Computed values

ThCu₂K₂S₄ (C2/m) by HSE06 → calculated minimum direct band gap 2.09 eV, mass per unit volume 4.45 g cm⁻³, energy relative to the most stable decomposition products 2 meV/atom [measured: band gap 2.17 eV (optical measurement)]